DFT results

BeAg2I3Br (Cm) was studied in r²SCAN, where its cell volume per atom equals 34 Å³/atom.
Within r²SCANh+SOC, ordered In0.375Ga0.625P0.25As0.75 (R3m) (at 2 GPa) is found to have a cell volume per atom of 23 Å³/atom.
half-Heusler PdSnZr (+1% biaxial strain in the (111) plane) was studied in PBEsol, where its cell volume per atom equals 21 Å³/atom. In the lab, unstrained PdSnZr (F-43m) shows a volume of 21.05 Å³/atom (diffraction).
PtRh (R-3m) was studied in r²SCAN, where its cell volume per atom equals 15 Å³/atom.
SrPd5 (P6/mmm) was studied in PBEsol, where its cell volume per atom equals 18 Å³/atom. In the lab, it shows a volume of 18.66 Å³/atom (diffraction).
CrMo3Nb2 (R-3m) was studied in r²SCAN, where its cell volume per atom equals 16 Å³/atom.
F4Si (I-43m) (at 8 GPa) was studied in r²SCAN+D3(BJ), where its cell volume per atom equals 11 Å³/atom. Measurements on F4Si (I-43m) at ambient pressure find a volume of 15.83 Å³/atom (diffraction).
Within PET-OMat-S (machine-learned potential), CoNiPt2 (P4/mmm) is found to have a cell volume per atom of 13 Å³/atom.
Within LDA, Ir2RhZn (I-4m2) is found to have a cell volume per atom of 13 Å³/atom.
AuLaOSe (P4/nmm) was studied in r²SCAN+D3(BJ), where its cell volume per atom equals 19 Å³/atom.
Within r²SCAN+D3(BJ), AuClCs2 (P4/mmm) is found to have a cell volume per atom of 36 Å³/atom.
Within r²SCAN, AgMg3Zn2 (P4/mmm) is found to have a cell volume per atom of 18 Å³/atom.
Within PBEsol, Al2BaO6Pb (R-3) is found to have a cell volume per atom of 15 Å³/atom.
Within PET-MAD-S 1.6+D3(BJ) (machine-learned potential), At3Br5Hg4 (Cm) is found to have a cell volume per atom of 36 Å³/atom.
BInNP (P3m1) (at 2.5 GPa) was studied in PBEsol0, where its cell volume per atom equals 13 Å³/atom.
Cu2SnSiAs4 (I-42m) was studied in HISS, where its cell volume per atom equals 22 Å³/atom.
Within HSE06+D3, α-CO (remark: doubtful: two programs disagree under rVV10) is found to have a cell volume per atom of 22 Å³/atom.
Within PBEsol, CdHfO3 (R-3) (+0.8% biaxial strain in the (10-10) plane) is found to have a cell volume per atom of 13 Å³/atom.
Within LDA, InGa (Fd-3m) is found to have a cell volume per atom of 21 Å³/atom.
AlCuLa2 (Pmm2) was studied in PET-OMat-S (machine-learned potential), where its cell volume per atom equals 25 Å³/atom.
Within PBEsol, CW2 (Pnnm) is found to have a cell volume per atom of 12 Å³/atom.
cooperite (PtS) was studied in r²SCAN, where its cell volume per atom equals 19 Å³/atom. Experimentally, it has a volume of 18.36 Å³/atom (diffraction).
Within PBEsol, ordered Cs0.5Rb0.5HS (Pm) (+0.75% biaxial strain in the (100) plane) is found to have a cell volume per atom of 28 Å³/atom.
Within rev-vdW-DF2, β-Cl2Mg is found to have a cell volume per atom of 22 Å³/atom. Measurements on it find a volume of 22.68 Å³/atom (diffraction).
AsLaNi (I41md) was studied in PBEsol, where its cell volume per atom equals 20 Å³/atom.
Within MACE-MPA-0 (machine-learned potential), AlCa (P63/mmc) (remark: doubtful: it relaxed to a cell whose proportions differ from the given one's by over 8%) is found to have a cell volume per atom of 31 Å³/atom.
Within PET-OMat-S (machine-learned potential), AlF6Y (Fm-3m) is found to have a cell volume per atom of 16 Å³/atom.
CHf3N3Nb (Amm2) was studied in MACE-MPA-0 (machine-learned potential), where its cell volume per atom equals 12 Å³/atom.
Within r²SCAN+SOC, Ag2Ca3P4Zn2 (P-3m1) is found to have a cell volume per atom of 20 Å³/atom.
HfSeH2 (R3m) (-0.75% biaxial strain in the (0001) plane) was studied in vdW-DF3-opt1, where its cell volume per atom equals 12 Å³/atom.
La4Hg3Zn (P4/mmm) (at 8 GPa) was studied in HSE06, where its cell volume per atom equals 26 Å³/atom.
Within r²SCAN-L, AsCMoTi (P63mc) is found to have a cell volume per atom of 13 Å³/atom.